Calculated properties

With r²SCAN+rVV10, we obtain for ordered In<sub>0.5</sub>Ga<sub>0.5</sub>S [P2/m] a volume of 23 Å³ per atom.
Calculations on RuPt [P4/nmm] with DFT-r2SCAN yield a volume of 14 Å³ per atom.
Calculations on Rb<sub>2</sub>Tl<sub>2</sub>PbO<sub>6</sub> [C2/m] with DFT-r2SCAN yield a volume of 18 Å³ per atom.
With DFT-r2SCAN, we obtain for Ca<sub>7</sub>Si<sub>3</sub>O [Cmcm] a volume of 26 Å³ per atom.
Calculations on Ti<sub>2</sub>SiC MAX phase with DFT-r2SCAN yield a volume of 13 Å³ per atom.
With DFT-r2SCAN, we obtain for Cs<sub>3</sub>NdSb<sub>2</sub>O<sub>6</sub> [P-3m1] a volume of 23 Å³ per atom.
With DFT-r2SCAN, we obtain for Re8CuAl5 [P4/mmm] a volume of 14 Å³ per atom.
With DFT-r2SCAN, we obtain for SrS<sub>2</sub>O<sub>6</sub> [R-3] a volume of 13 Å³ per atom.
With DFT (LDA), we obtain for ThCr2Si2-type BaPd<sub>2</sub>As<sub>2</sub> a volume of 20 Å³ per atom.
Calculations on zincblende CaS with vdW-DF3-opt2 yield a volume of 30 Å³ per atom. As measured, CaS (Fm-3m) has a volume of 23.03 Å³/atom (diffraction).
Calculations on monazite-type CaSO<sub>4</sub> with r²SCAN+rVV10 yield a volume of 12 Å³ per atom. Measurements on CaSO4 (Cmcm) find a volume of 12.71 Å³/atom (diffraction).
Calculations on Mo2O3 [Pbcn] with r²SCAN+U yield a volume of 12 Å³ per atom.